Computed values

formula & space group & functional & volume [Å3/atom] & measured \\
\hline
CsYCdI$_{6}$ & P312, no. 149 & r²SCAN+rVV10 & 49 & - \\
Pt$_{6}$AlGe & I$\bar{4}$2m, no. 121 & DFT-r2SCAN & 15 & - \\
Rb$_{2}$PtSb$_{2}$ & Cmcm, no. 63 & r²SCAN+rVV10 & 35 & - \\
Fe$_{5}$CoSi$_{2}$ & P$\bar{4}$m2, no. 115 & DFT-r2SCAN & 11 & - \\
C6H4AgN3O3 & P21/c & r²SCAN+rVV10 & 11 & - \\
VO(PO$_{4}$) & C2/m, no. 12 & r²SCAN+rVV10 & 11 & VO(PO4) (Pnma): volume 11.87 Å³/atom (diffraction) \\
C$_{10}$H$_{4}$N$_{4}$S$_{4}$ & P2$_{1}$/c, no. 14 & r²SCAN+rVV10 & 13 & volume 13.06 Å³/atom (291 K, diffraction) \\
Li$_{3}$Cr$_{3}$TiO$_{8}$ & R$\bar{3}$m, no. 166 & r²SCAN+U & 10 & - \\
FrNa$_{2}$Be$_{6}$(BO$_{3}$)$_{5}$ & C2, no. 5 & DFT-r2SCAN & 11 & - \\
Rb$_{2}$TiP$_{2}$ & Ibam, no. 72 & r²SCAN+rVV10 & 31 & - \\
BaNiSi & P213 & DFT-r2SCAN & 23 & - \\
TiVIrAl & F$\bar{4}$3m, no. 216 & DFT-r2SCAN & 15 & - \\
Y$_{3}$IrPd$_{2}$ & Cmmm, no. 65 & DFT-r2SCAN & 21 & - \\
Sc$_{11}$Pt$_{4}$In$_{9}$ & Cmmm, no. 65 & DFT-r2SCAN & 21 & - \\
C10H22CoN4O16P4 & P-1 & r²SCAN+U+rVV10 & 9 & - \\
Th(TeO$_{3}$)$_{2}$ & P2$_{1}$/c, no. 14 & DFT-r2SCAN & 16 & - \\